Simulation summary

| compound | space group | system | method | remark | result | expt. |
|---|---|---|---|---|---|---|
| lithium copper silicide LiCu$_2$Si | Fm-3m | - | r2SCAN meta-GGA | - | total magnetic moment per atom 0.00 μB per atom | - |
| K2SnBr6 | P21/c | - | HSE06 hybrid DFT | - | calculated E$_{gap}$ 2.81 eV | - |
| Ca2ScTaO6 | R3 | temperature: 300, grain: 20 | r2SCAN meta-GGA | - | lattice contribution to the thermal conductivity at 300 K, maximized over direction (Boltzmann equation, r2SCAN functional) 5.73 W/m·K; average lattice thermal conductivity κ$_L$ at 300 K without isotope scattering (Boltzmann transport equation, r2SCAN) 5.50 W/m·K; four-phonon contribution to the total scattering rate of heat-carrying phonons at 300 K (BTE, r2SCAN) 5 %; Λ$_{50}$ at 300 K (phonon BTE, r2SCAN) 47.0 nm | - |
| ordered Hf$_{0.5}$Zr$_{0.5}$O$_2$ | P-4m2 | - | GGA-PBEsol | without LO-TO splitting | maximum zone-center phonon frequency (no LO-TO splitting) 650 1/cm | - |
| TlCrGeS$_4$ | P2/m | - | r2SCAN meta-GGA | - | formation energy -0.64 eV/atom | - |
| ordered Mg$_{0.75}$Hg$_{0.25}$ | I4/mmm | - | r²SCAN, from the optical spectrum | - | free-carrier plasma energy 8.02 eV | - |
| Sr$_8$Al$_{12}$O$_{21}$Te$_2$ | Pm | - | an independent-particle absorption spectrum (r²SCAN, shifted to HSE06's gap) | - | optical birefringence at 589 nm 0.062; index of refraction at 589 nm 1.88; calculated optical absorption edge minus bandgap 0.00 eV | - |
| sodium indium sulfide NaInS$_2$ | R-3m | - | r2SCAN meta-GGA | - | thermal pressure coefficient at 300 K (r2SCAN) 2.80 MPa/K; thermal expansion coefficient along the axis of lowest expansion at 300 K calculated with r2SCAN 15.1 10⁻⁶/K | - |
| CaZn$_2$Al$_2$ intermetallic | I4/mmm | - | GGA-PBEsol | - | density ρ 3.99 g/cm3; density of states at the Fermi level 0.36 per eV per atom | - |
| 2H-TaS$_2$ | - | - | r²SCAN+rVV10 | - | maximum local magnetic moment 0.32 μ_B; magnetization 0.00 T; energy of the lowest non-ferromagnetic order relative to the ferromagnetic state -30 meV per magnetic atom | - |
| potassium lead tin antimonide K$_2$PbSnSb$_2$ | P3m1 | - | r²SCAN+rVV10 | - | density ρ 4.90 g/cm3; formation energy with respect to competing phases 4 meV per atom; E$_{coh}$ 2.75 eV/atom | - |
| PbLu2S4 | Pnma | - | r2SCAN meta-GGA | - | formation energy -1.86 eV/atom | - |
| Ti2SbP | P63/mmc | - | GGA-PBEsol | - | bulk resistivity at room temperature 28.7 micro-ohm cm | - |
| Zr2ONCl2 | R3m | - | rev-vdW-DF2 | - | total magnetic moment per atom 0.00 μB per atom | - |
| rubidium lanthanum titanium oxide RbLaTiO$_4$ | P4/nmm | - | r2SCAN meta-GGA | - | total magnetic moment per atom 0.00 μB per atom | - |
| Bi$_2$O$_2$S | Pnnm | - | r2SCAN meta-GGA | - | volume per atom 18.1 Å3/atom | - |
| CaSn$_3$ intermetallic | Pm-3m | compare: mixture | GGA-PBEsol | - | PBEsol equilibrium volume 25.78 Å3/atom; E$_f$ (PBEsol) -0.450 eV/atom | volume = 26.49 Å³/atom (diffraction), formation enthalpy = -180 kJ/mol (give or take 0.044, at 298 K) |
| LiY$_3$SiS$_7$ | P6$_3$ | - | r2SCAN meta-GGA | - | density ρ 3.64 g/cm3; E$_{coh}$ 5.19 eV/atom | - |
| SrCuSb2 | P4/nmm | - | r2SCAN meta-GGA | - | calculated E$_{gap}$ 0.00 eV | - |
| rubidium copper bromide RbCuBr$_2$ | I4/mcm | - | r²SCAN+rVV10 | - | density ρ 4.04 g/cm3; formation energy with respect to competing phases 43 meV per atom; E$_{coh}$ 3.11 eV/atom | - |
| SmAl3(BO3)4 | R32 | - | r2SCAN meta-GGA | - | formation energy -3.08 eV/atom | - |
| BiAlTeO6 | P6322 | - | a calculation of effective masses (r²SCAN on HSE06's structure, without spin-orbit coupling) | - | ⟨m$_h$*⟩ (r²SCAN) 0.84 m₀; conduction-band density of states effective mass 0.56 m₀; smallest principal value of the conduction-band effective mass tensor 0.56 m₀; electron effective mass in the heaviest direction 0.65 m₀; vertical energy gap from the conduction band edge to the next band up 1.27 eV; density of states effective mass of holes m$_{dh}$ 1.27 m₀ | - |
| barium calcium titanium oxide BaCa$_3$Ti$_4$O$_{12}$ | Pm | - | r²SCAN+rVV10 | - | formation energy -3.47 eV/atom | - |
| potassium cadmium tin oxide K$_2$CdSnO$_4$ | C2 | - | r2SCAN meta-GGA | - | total magnetic moment per atom 0.00 μB per atom | - |